Simulation summary

| formula | symmetry | case | method | remark | result | experiment |
|---|---|---|---|---|---|---|
| K2Ca2Ge2O7 | P-31m | - | r²SCAN | - | energy of formation -2.40 eV per atom | - |
| Ca2CuAu4Al3 | P-4m2 | - | r²SCAN | - | electrons per atom (filled shells, Cu 3d) 9.8; band centre from the Fermi level (filled shells, Cu 3d) -2.54 eV; electrons per atom (filled shells, Au 5d) 9.7; band centre from the Fermi level (filled shells, Au 5d) -5.41 eV; electrons per atom (filled shells, Al 3p) 2.7; band centre from the Fermi level (filled shells, Al 3p) -3.16 eV | - |
| Au4InSn3 | P2/c | - | r²SCAN | - | plasma frequency 8.06 eV; rms Fermi velocity 11.7 ×10⁵ m/s; resistivity times mean free path 9.43 ×10⁻¹⁶ Ω m²; lowest plasma frequency 7.99 eV; highest plasma frequency 8.13 eV; resistivity times mean free path along best axis 9.16 ×10⁻¹⁶ Ω m² | - |
| Ba6Ag5Au | Cmmm | - | r²SCAN | - | interband ε2 (0.5 eV) 5.4; interband ε2 (0.75 eV) 2.3; interband ε2 (1 eV) 2.4; interband ε2 (1.25 eV) 4.6; interband ε2 (1.5 eV) 6.3; interband ε2 (2 eV) 4.9 | - |
| AgZn2WO6 | C2/m | - | r²SCAN | - | mean spins with what they induce (Ag) 1 μB | - |
| BaSrO2 | P4/mmm | - | r²SCAN | - | field gradient Vzz (Ba) 0.089 ×10²¹ V/m²; field gradient's asymmetry (Ba) 0.00; quadrupole coupling size (Ba) 0.508 MHz; highest NQR line (Ba) 0.254 MHz; field gradient Vzz (Sr) -0.171 ×10²¹ V/m²; field gradient's asymmetry (Sr) 0.00 | - |
| BiCuTeO6 | P42nm | - | r2SCAN+U | - | states at the Fermi level 0.16 per eV per atom | - |
| Ba2Ir2InSn3 | Cm | - | r²SCAN | - | mean Bader basin volume (Ba) 27.7 Å³; mean Bader basin volume (Ir) 26.8 Å³; mean Bader basin volume (In) 25.4 Å³; mean Bader basin volume (Sn) 26.5 Å³ | - |
| BaEuMgTe3 | Cmcm | 151Eu Mössbauer spectrum | r2SCAN+rVV10 | - | isomer shift against EuF3 (Eu) -12.0 mm/s; quadrupole coupling (Eu) 1.81 mm/s; field gradient Vzz (Eu) 1.44 ×10²¹ V/m²; field gradient's asymmetry (Eu) 0.33 | - |
| HfNiGa2 | I4mm | - | r²SCAN | - | colour CIELAB (L*) 77; colour CIELAB (a*) 0.00; colour CIELAB (b*) 0.00; colour CIELAB (C*) 1 | - |
| CuPtIrS4 | Imma | - | r²SCAN | - | nearest neighbours (Cu–S) 2.31 Å; nearest neighbours (Ir–S) 2.37 Å; nearest neighbours (Pt–S) 2.39 Å | - |
| K3OAt | Pm-3m | - | r2SCAN+rVV10 | - | mean electron mass 0.30 electron masses | - |
| RbNiFeF6 | P312 | - | r2SCAN+U | - | energy of formation -2.64 eV per atom | - |
| Sr2OI2 | Ibam | - | r2SCAN+rVV10 | - | quadrupole coupling size (O) 0.602 MHz; highest NQR line (O) 0.163 MHz; field gradient Vzz (I) 7.55 ×10²¹ V/m²; field gradient's asymmetry (I) 0.46; quadrupole coupling size (I) 126 MHz; highest NQR line (I) 36.3 MHz | - |
| NbSeCl3 | P2/c | - | r2SCAN+rVV10 | - | electrons per atom (filled shells, Nb 4d) 3.7; electrons per atom (filled shells, Se 4p) 4.0; band centre from the valence band top (filled shells, Se 4p) -3.35 eV; electrons per atom (filled shells, Cl 3p) 5.3; band centre from the valence band top (filled shells, Cl 3p) -3.60 eV | - |
| Y2Te5O13 | P-1 | - | r2SCAN+rVV10 | - | mean electron mass 1.30 electron masses | - |
| Ir2NbGa | P4/mmm | - | r²SCAN | metallic, and in good metals electrons carry most of the heat | bulk over shear modulus 2.11; longitudinal sound speed 5.32 km/s; transverse sound speed 2.87 km/s; mean sound speed 3.20 km/s; Debye temperature 388 K; minimum lattice thermal conductivity 1.0 W/(m K) | - |
| Pt5AgSi | P4/mmm | - | r²SCAN | - | interband ε2 (3 eV) 11; interband ε2 (5 eV) 6.3 | - |
| La8Si5Bi | I-4 | - | r²SCAN | - | volume 30.0 Å³ per atom | - |
| Rb4PoSe | P4/mmm | - | r2SCAN+rVV10 | - | electron density of states mass 0.30 m_e; effective density of conduction states at 300 K 4.1e+18 per cm³; distance to the next conduction band 1.03 eV; hole mass 6.0 m_e; hole density of states mass 15 m_e; effective density of valence states at 300 K 1.4e+21 per cm³ | - |
| KAg(NO3)2 (potassium silver nitrate) | C2/c | - | r²SCAN | - | energy above hull 23 meV/atom; cohesive energy 3.69 eV/atom; density 3.09 g/cm³ | KAg(NO3)2 (monoclinic): density = 3.219 g/cm³ |
| monazite-type cerium arsenate | - | - | r2SCAN+U | - | volume 13.6 Å³ per atom | volume = 13.64 Å³/atom (293 K, diffraction) |
| BaCa(BO3)F (BCBF) | Cm | - | r²SCAN | - | energy of formation -3.34 eV per atom | - |
| C14H14BrFO | P1 | - | r2SCAN+rVV10 | - | energy of formation -0.16 eV per atom | - |